Calculated properties

GePb2Te3 (No. 164) | PET-OMat-S (machine-learned potential) | enthalpy of formation -0.29 eV per atom
barium calcium beryllium nitride BaCaBeN2 (No. 63) | DFT-PBEsol | electron effective mass 0.31 m_e
MgMoO4 (Cmcm) | DFT (LDA) | theoretical lowest direct bandgap 3.805 eV; vs expt.: MgMoO4 (C2/m): optical gap 4.97 eV (the energy at which the edge's Urbach tails converge, from 100 to 500 K, by optical absorption, on a single crystal)
OsIn3 (P42/mnm) | HISS | theoretical lowest direct bandgap 1.400 eV
tantalum zirconium vanadium nitride Ta2ZrVN4 (No. 99) | r2SCAN+rVV10 (remark: not the ground state; doubtful) | density of states within about 0.2 eV of the Fermi energy 0.491 states/eV per atom
Pt-Ag-Cu compound Pt3Ag2Cu (No. 164), -1% uniaxial strain along [11-20] | OFR2 | density of states within about 0.2 eV of the Fermi energy 0.420 states/eV per atom
cesium vanadium fluoride Cs2VF4 (No. 139) | DFT (r2SCAN) | cell volume per atom 19.1 Å³ per atom
TaTiCrRu (P4mm) | DFT-PBEsol | enthalpy of formation -0.34 eV per atom
Rb3Cr3SeS5 (No. 8) | hybrid DFT (HSE06) | net magnetization 0.75 μ_B/atom
VWIrAu (Pmmm) | PET-OMat-S (machine-learned potential) (remark: without LO-TO splitting) | highest-frequency Γ mode without LO–TO splitting 222 cm^-1
ordered Ba0.5Sr0.5SO4 (No. 148), on the lattice of BaSrSe2O8 | HISS+SOC | theoretical lowest direct bandgap 8.485 eV
indium gallium zinc oxide InGaZnO4 (No. 160), +1% biaxial strain in the (0001) plane | hybrid DFT (HSE06) | theoretical Eg 2.95 eV; vs expt.: unstrained InGaZnO4 (R-3m): band gap 3.5 eV (single crystal)
Sn2PbGeSe2Te2 (No. 6), +0.8% biaxial strain in the (001) plane | r2SCAN+rVV10 | lowest ω_opt(Γ) (< 0 if imaginary) 24.26 cm^-1
ordered Ba0.25Sr0.75NiSi (No. 107), at 1 GPa | r2SCAN+SOC | cell volume per atom 23.6 Å³ per atom
magnesium vanadium iodide MgVI4 (No. 166) | HSE06+D3(BJ) | cell volume per atom 31.3 Å³ per atom
sodium copper carbide NaCuC2 (No. 123) | RPA@r2SCAN | enthalpy of formation 0.22 eV per atom
silver cadmium indium selenide AgCd2InSe4 (No. 121) | hybrid DFT (HSE06) | cell volume per atom 28.6 Å³ per atom
TiSiC2 (No. 160) | SOGGA | static k value 20.1
Mg4Zn3In (P4/mmm) | DFT-PBEsol | density of states within about 0.2 eV of the Fermi energy 0.333 states/eV per atom
chalcopyrite ZnSnN2, at 5 GPa | DFT (LDA) (remark: without LO-TO splitting) | highest-frequency Γ mode without LO–TO splitting 669 cm^-1
2H-InAs, +2% uniaxial strain along [11-20] | DFT (r2SCAN) | cell volume per atom 28.7 Å³ per atom; vs expt.: unstrained InAs (F-43m): volume 27.79 Å³/atom (diffraction)
Sr2Fe2OS2F2 (I4/mmm) | PBEsol+SOC | theoretical Eg 0.00 eV
Ga2Al3As5 (Cm), at 1 GPa | DFT (r2SCAN) | lowest ω_opt(Γ) (< 0 if imaginary) 75.62 cm^-1
wurtzite GaP, +0.8% uniaxial strain along [11-20] | DFT (r2SCAN) | theoretical lowest direct bandgap 1.657 eV; vs expt.: GaP (P63mc): band gap 2.19 eV (nanostructure, film, 10 K, photoluminescence excitation)
bcc Al | DFT-PBEsol | density of states within about 0.2 eV of the Fermi energy 0.428 states/eV per atom | free-carrier plasma energy averaged over all directions 13.59 eV | direction-averaged ρλ 4.470 10⁻¹⁶ Ω m² | ΔE vs. FCC 106.3 meV/atom; vs expt.: Al (Fm-3m): plasma energy 14.98 eV, product of resistivity and mean free path 7.6 10⁻¹⁶ Ω m² (single crystal, by Fuchs' model, residual resistivity against thickness)
hafnium carbide Hf2C (No. 162) | SG4 | lowest ω_opt(Γ) (< 0 if imaginary) 67.01 cm^-1
manganese tin selenide Mn2SnSe4 (No. 65) | AM05 | net magnetization 0.00 μ_B/atom
InGa3TeSe3 (Cm) | PET-OMat-S+D3(BJ) (machine-learned potential) | enthalpy of formation -0.44 eV per atom
ZnScGaSe3Te (No. 1) | DFT-PBEsol | cell volume per atom 27.1 Å³ per atom
FeCoS2 (P-4m2) | rVV10 (remark: without LO-TO splitting) | highest-frequency Γ mode without LO–TO splitting 384 cm^-1
Ca2GeI6 (No. 166), on the lattice of Sr2GeI6 | HSE06+D3(BJ) | theoretical Eg 2.41 eV
Cs2LiSbCl6 (No. 225), on the lattice of Cs2LiYCl6 | HSE06+BSE | BSE refractive index at 589 nm 2.104